At the TPSS level, AsMg2PSr (space group P4mm) shows a calculated E_g of 1.75 eV.
At the PBEsol level, Fe3Pt2Ni (space group P4/mmm) (on the lattice of Fe3Co2Ni) shows a calculated E_g of 0.00 eV.
According to GW (G0W0 from PBE), ordered Mg0.5Zn0.5O (space group P3m1) (-1.5% isotropic strain within the (0001) plane) has a calculated E_g of 3.59 eV. As measured, Mg0.5Zn0.5O (alloy) has a band gap of 4.5 eV (film).
According to GLLB-SC, Br3CsCu2 (space group Cmcm) (ε_[010] = +0.5%, uniaxial) has a calculated E_g of 3.69 eV. Experiment gives unstrained Br3CsCu2 (Cmcm) an optical gap of 3.89 eV (powder, photoluminescence excitation peak at room temperature).
At the GW (G0W0 from PBEsol) level, MgAgAs-type GePtTi (+0.8% isotropic strain within the (001) plane) shows a calculated E_g of 1.20 eV.
At the HSE06 level, Ga2AlAs2Sb (space group P3m1) shows a calculated E_g of 0.69 eV.
At the PBE+D3(BJ) level, InTe (space group Fm-3m) (at 2 GPa) shows a calculated E_g of 0.00 eV. Experiment gives InTe (tetragonal TlSe-type, I4/mcm) at ambient pressure a band gap of 0.4 eV (77 K, scanning tunnelling spectroscopy).
At the r²SCAN level, Al2LuO6Y (space group I-42m) (same cell size and shape as LaLuAl2O6) shows a calculated E_g of 4.27 eV.
At the PBEsol level, MgPb2SeTe2 (space group P-3m1) shows a calculated E_g of 0.39 eV.
According to HSE06, AlBiFe2O6 (space group R3) (ε_[0001] = +1.5%, uniaxial) has a calculated E_g of 2.67 eV.
According to HSE06, antimonic oxide (space group P21/c) (-1.6% isotropic strain within the (100) plane) has a calculated E_g of 2.05 eV. Measurements on Sb2O5 (phase not stated) find a band gap of 3.0 eV (anodic passive film on the metal).
At the PBE+D3 level, demicheleite-(Br) (bismuth thiobromide) (ε_[010] = +2.4%, uniaxial) shows a calculated E_g of 1.84 eV. In the lab, unstrained BiSBr (Pnma) shows a band gap of 1.95 eV (experimental value quoted from Springer Materials).
At the r²SCAN level, Pb2HfTiO6 (space group P4/mmm) shows a calculated E_g of 2.02 eV.
At the LDA level, Ga4Na9 (space group Cmcm) (+3% isotropic strain within the (001) plane) shows a calculated E_g of 0.00 eV.
At the PBE level, ordered Cd0.25Zn0.75S0.5Te0.5 (space group Cmm2) (ε_[001] = +1.5%, uniaxial) shows a calculated E_g of 0.58 eV.
At the vdW-DF-cx level, ordered Cd0.625Zn0.375S0.125Se0.875 (space group R3m) (-1.2% isotropic strain within the (0001) plane) shows a calculated E_g of 0.71 eV.
According to optB88-vdW, ordered In0.5Ga0.5AlO3 (space group R3) (ε_[11-20] = +3%, uniaxial) has a calculated E_g of 2.71 eV.
According to PBEsol, Hf3Si3N8 (space group R3) (+1% uniaxial strain along [1-100]) (remark: doubtful: the k-points may have missed a band edge, or a crossing of bands) has a calculated E_g of 2.71 eV.
At the PBE level, HfMoSi (space group F-43m) shows a calculated E_g of 0.00 eV.
At the WC level, AlBiO3 (space group R-3c) shows a calculated E_g of 2.40 eV.
According to HSE06@PBE, W2TeO9 (space group Cmmm) has a calculated E_g of 2.25 eV.
According to PBE, wurtzite zinc monoxide (space group P63mc) has a calculated E_g of 0.72 eV. In experiments on it, the band gap is 3.37 eV (300 K).
At the PBE level, C6Nb2TaTi3 (space group P2/m) (+3% shear deformation between [100] and [001]) shows a calculated E_g of 0.00 eV.
According to r2SCAN0, HfO6Pb2Sn (space group P4mm) has a calculated E_g of 4.54 eV.